Calculated properties

crystal  space group  functional  remark  result  measured
mullite-type Bi2Fe4O9  -  HSE06, corrected for spin-orbit coupling  -  energy of formation -1.50 eV per atom  -
sphalerite-type CdTe  -  r2SCAN0  -  isotropic shear modulus 15.6 GPa; isotropic Young's modulus 41.6 GPa; isotropic Poisson's ratio 0.336; elastic constant C11 54.6 GPa; elastic constant C12 36.0 GPa; elastic constant C13 36.0 GPa  shear modulus 14 GPa (polycrystal, 298 K), Young's modulus 37 GPa (zincblende), Poisson's ratio 0.41 (zincblende), C11 53.5 GPa (cubic), C12 36.8 GPa (298 K)
sulvanite Cu3VS4  -  vdW-DF2  -  volume 21.8 Å³ per atom  volume 19.59 Å³/atom (diffraction)
Mn3Ta2O8  I41/a, no. 88  vdW-DF3-opt2  in its own antiferromagnetic order  net moment 0.00 μB per atom  -
orthorhombic SiSe2  Ibam, no. 72  AM05  it relaxed far from the starting structure  energy of formation -0.48 eV per atom  formation enthalpy -180 kJ/mol (298 K, thermochemical tables)
YGa  Cmcm  rVV10  -  volume 24.3 Å³ per atom  volume 23.79 Å³/atom (diffraction)
Mn3Sn  P63/mmc, no. 194  vdW-DF3-opt2  -  longitudinal speed of sound 4.85 km/s; transverse speed of sound 2.53 km/s; Debye temperature 346 K  -
Tl3VS4  I-43m, no. 217  r2SCAN, corrected for spin-orbit coupling  -  energy of formation -0.68 eV per atom  -
EuTiO3  Pm-3m, no. 221  BEEF-vdW  -  energy of formation -3.16 eV per atom  -
LiH  Fm-3m  vdW-DF-cx  -  calculated least direct gap 3.12 eV  -
body-centered cubic Li  -  vdW-DF3-opt2  -  volume 19.9 Å³ per atom  volume 21.61 Å³/atom (293 K, diffraction)
Magnéli phase V5O9  P-1  revPBE+D3  -  lattice constant a 5.456 Å; lattice constant b 6.998 Å; lattice constant c 8.354 Å; cell angle α 69.15 degrees; cell angle β 75.21 degrees; cell angle γ 70.96 degrees  a = 5.47 Å (four-circle X-ray diffraction, on the paper's own axes)